ZrTiN2 (space group P4/mmm), -1% uniaxial strain along [001]
functional: GGA-PBEsol
unit-cell parameter a: 3.120 Å
c: 4.351 Å
theoretical density: 6.550 g/cc
average nearest-neighbor distance: 2.176 Å
shortest Ti–neighbor distance in the first coordination shell: 2.176 Å
longest Ti bond length in the first coordination shell: 2.206 Å

AuInSe$_2$ (gold indium selenide) (space group #156)
functional: GGA-PBEsol
remark: doubtful
Fermi velocity averaged over the Fermi surface: 3.375 10⁵ m/s

ZrSeTe (space group P-6m2)
functional: PBE+D3(BJ)
D(E) averaged from about 0.2 eV below to about 0.2 eV above E$_F$: 0.423 states/eV per atom

CaCl2-type CaBr$_2$, +2.4% (100) biaxial strain
functional: PBE+D3(BJ)
lowest q = 0 optical phonon frequency ν$_{opt}$ (minus sign if imaginary): 45.47 cm^-1

Ta$_3$VS$_8$ (tantalum vanadium sulfide) (space group #156)
functional: PBE+D3(BJ)
theoretical density: 6.568 g/cc
average nearest-neighbor distance: 2.438 Å
unit-cell parameter a: 3.270 Å
c: 23.21 Å
S-site bond length averaged over the 3 nearest neighbours: 2.438 Å

TiVO$_4$ (titanium vanadium oxide) (space group #113), ε = -3% along [001], all other strain components zero
functional: r²SCAN
D(E) averaged from about 0.4 eV below to about 0.4 eV above E$_F$: 0.332 states/eV per atom
spin polarization P close to the Fermi level: 98.70 %
largest atomic spin magnetic moment: 0.770 Bohr magnetons

Ni2SSe (space group P-6m2)
functional: r2SCAN+rVV10
remark: without LO-TO splitting
highest phonon wavenumber at q = 0 (without LO–TO splitting): 248 cm^-1

BaCaZr$_2$O$_6$ (barium calcium zirconium oxide) (space group #25)
functional: MACE-MPA-0 (machine-learned potential)
G$_{VRH}$: 58.06 GPa
Hill-averaged Young's modulus: 151.4 GPa
Poisson's ratio (Voigt–Reuss–Hill average): 0.304
longitudinal acoustic velocity (polycrystalline average): 6.425 km s⁻¹
transverse elastic wave velocity in the polycrystal: 3.408 km s⁻¹
θ$_D$^el: 458.3 K

ordered Ge$_{0.5}$Si$_{2.5}$N$_4$ (space group #6), -1.5% (001) biaxial strain
functional: GFN1-xTB (tight binding)
directionally averaged hole effective mass (harmonic mean): 1.901 m_0
strain energy E$_s$: 5.296 meV/atom
average in-plane stress (tensile positive): -4.952 GPa

Al2YN3 (space group Immm)
functional: optB88-vdW
ΔE$_f$: -1.44 eV atom⁻¹

ordered Ta$_{0.5}$Nb$_{0.5}$C (space group #164)
functional: SevenNet-0 (machine-learned potential)
remark: without LO-TO splitting
highest phonon wavenumber at q = 0 (without LO–TO splitting): 632 cm^-1

FeNiO2 (space group C2/m), +2% biaxial strain in the (100) plane
functional: GGA-PBE
remark: doubtful
cell length b: 2.963 Å
c: 5.259 Å
average nearest-neighbor distance: 2.104 Å
shortest O–neighbor distance in the first coordination shell: 2.098 Å

SnGe7S2Se6 (space group Pm), +0.8% biaxial strain in the (001) plane
functional: PBE0@PBE
theoretical VBM–CBM gap: 1.81 eV

SrCa$_2$F$_6$ (strontium calcium fluoride) (space group #139), ε = +3% along [100], all other strain components zero
functional: GGA-PBEsol
average nearest-neighbor distance: 2.394 Å
shortest Ca–neighbor distance in the first coordination shell: 2.370 Å
longest Ca bond length in the first coordination shell: 2.421 Å

PbGeTi$_2$O$_6$ (space group #123), keeping the PbGeHf$_2$O$_6$ lattice
functional: GGA-PBE
directionally averaged hole effective mass (harmonic mean): 1.004 m_0

Cd$_2$HgZn$_3$S$_6$ (cadmium mercury zinc sulfide) (space group #156)
functional: r²SCAN
directionally averaged hole effective mass (harmonic mean): 0.483 m_0

Ba2ZrTiO6 (space group P4/mmm), +0.75% biaxial strain in the (001) plane
functional: GGA-PBE
unit-cell parameter a: 5.861 Å
c: 4.131 Å
theoretical density: 5.965 g/cc
average nearest-neighbor distance: 2.209 Å
shortest Ba–neighbor distance in the first coordination shell: 2.926 Å
longest Ba bond length in the first coordination shell: 2.930 Å

NbS (space group P-6m2)
functional: MACE-MPA-0 (machine-learned potential)
atomic volume: 15.5 Å³/atom
experimental value: volume 15.55 Å³/atom (diffraction)

Mg$_2$LaTaO$_6$ (magnesium lanthanum tantalum oxide) (space group #123)
functional: r²SCAN
atomic volume: 15.4 Å³/atom

LuGa2AlO6 (space group R3), R3 order with 23% unlike pairs
functional: SevenNet-l3i5 (machine-learned potential)
ΔE$_f$: -2.54 eV atom⁻¹

NiVGeSi (space group #31)
functional: GGA-PBEsol
D(E) averaged from about 0.2 eV below to about 0.2 eV above E$_F$: 0.490 states/eV per atom
spin polarization P close to the Fermi level: -13.21 %
largest atomic spin magnetic moment: 0.740 Bohr magnetons

M-TaYO$_4$
functional: GGA-PBEsol
theoretical density: 7.650 g/cc
average nearest-neighbor distance: 1.961 Å
unit-cell parameter a: 6.940 Å
cell length b: 10.90 Å
c: 5.040 Å
cell angle beta (conventional cell): 130.5 deg
experimental value: b = 10.931 Å (powder X-ray diffraction, on the paper's own axes); TaYO4 (phase not stated): density 7.5 g/cm³ (Nb-activated phosphor)

ordered Al$_{0.5}$In$_{1.5}$O$_3$ (space group #148), R3-ordered, unlike-pair fraction 12%
functional: GGA-PBE
remark: doubtful
directionally averaged hole effective mass (harmonic mean): 1.459 m_0

Li2MgSi2O6 (space group R-3)
functional: DFT-LDA
directionally averaged hole effective mass (harmonic mean): 2.646 m_0